Calculations on Ag2TiS3 [Cc] with PET-OMAD-S (machine-learned potential) yield a volume of 21.4 Å³ per atom.
With HSE06, we obtain for AuAg3 [I4/mmm] ((001) in-plane biaxial strain of -2%) a volume of 17.4 Å³ per atom.
With r2SCAN, we obtain for Au2Ga [P63/mmc] a volume of 19.0 Å³ per atom. Measurements on Au2Ga (Cmc21) find a volume of 16.81 Å³/atom (diffraction).
Calculations on Pt2CuZn [Pmm2] with rMS-RPBEl yield a volume of 13.8 Å³ per atom.